DFT results

- cubic Pb2Cm2O7 (space group Fd-3m): HSE06 calculated band gap 1.6 eV
- tetragonal Mg-Zr-Cu compound MgZr2Cu2 (space group P4/mbm): r2SCAN calculated band gap 0.0 eV
- rhombohedral thallium plutonium zirconium sulfide (Tl4Pu3ZrS8) (space group R-3m): HSE06 calculated band gap 0.0 eV
- cubic palladium oxide (Pd7O8) (space group Pm-3): HSE06 calculated band gap 0.0 eV
- orthorhombic rubidium thallium palladium bromide (RbTlPdBr4) (space group Pmmm): HSE06 calculated band gap 2.1 eV
- tetragonal Y-Mg-Pt compound YMg4Pt15 (space group P4/mmm): r2SCAN calculated band gap 0.0 eV
- orthorhombic cerium tungsten nitride (Ce3WN6) (space group Cmc21): HSE06 calculated band gap 2.5 eV
- Li2FeCrO4 (space group P-1): HSE06 calculated band gap 2.9 eV
- monoclinic Ga2S3 (space group Cc): HSE06 calculated band gap 3.0 eV; vs expt.: band gap 2.8 eV
- monoclinic MnZnAs2O7 (space group P21/c): HSE06 calculated band gap 3.1 eV
- Ba2YGeS5 (space group Cmc21): HSE06 calculated band gap 0.0 eV
- C5H5NO3SZn (space group P21/c): HSE06 calculated band gap 4.1 eV
- monoclinic C6H8N4S (space group C2/c): HSE06 calculated band gap 3.9 eV
- tetragonal neodymium vanadium oxide (NdVO4) (space group I41/amd): HSE06 (remark: 4f levels left out) calculated band gap 4.5 eV; vs expt.: optical gap 3.72 eV (zircon, single crystal, 298 K, direct, optical absorption)
- triclinic WO3 (space group P-1): GW (G0W0 from r2SCAN) calculated band gap 3.2 eV; vs expt.: band gap 2.75 eV (triclinic delta)
- triclinic manganese niobium vanadium oxide (Mn2NbV3O12) (space group P1): HSE06 calculated band gap 2.4 eV
- LaNiSiH (space group P4/nmm): r2SCAN calculated band gap 0.0 eV
- Cs2NiP2S6 (space group P21/c): HSE06 calculated band gap 3.0 eV
- monoclinic potassium thallium cerium sulfide (K3TlCe2S6) (space group C2/m): HSE06 calculated band gap 1.2 eV
- CsMn2GeCl8 (space group P-3): HSE06 calculated band gap 1.0 eV
- AcGeSbO6 (space group P-31c): HSE06 calculated band gap 5.2 eV
- monoclinic strontium lanthanum antimonide (Sr3LaSb3) (space group Cc): r2SCAN+rVV10 calculated band gap 1.0 eV
- Na3Cr2ZrS6 (space group C2/m): r2SCAN calculated band gap 0.0 eV
- NaTlMoCl6 (space group P-31c): HSE06 calculated band gap 1.4 eV
- triclinic C34H26 (space group P-1): HSE06 calculated band gap 2.4 eV
- hexagonal Gd-Cd-Ga compound GdCdGa (space group P-62m): r2SCAN calculated band gap 0.0 eV
- orthorhombic U2KFr2Si4O14 (space group Cmmm): HSE06 calculated band gap 1.2 eV
- HgMnBr3 (space group C2/m): r2SCAN+U+rVV10 calculated band gap 2.5 eV
- Ta2Pt3Zn (space group P4/mmm): r2SCAN calculated band gap 0.0 eV
- β-LiVO5As: HSE06 calculated band gap 3.5 eV
- monoclinic cesium yttrium neptunium selenide (Cs3YNp2Se6) (space group C2/m): HSE06 calculated band gap 1.6 eV
- orthorhombic Y-Co-Al compound Y11Co4Al9 (space group Cmmm): r2SCAN calculated band gap 0.0 eV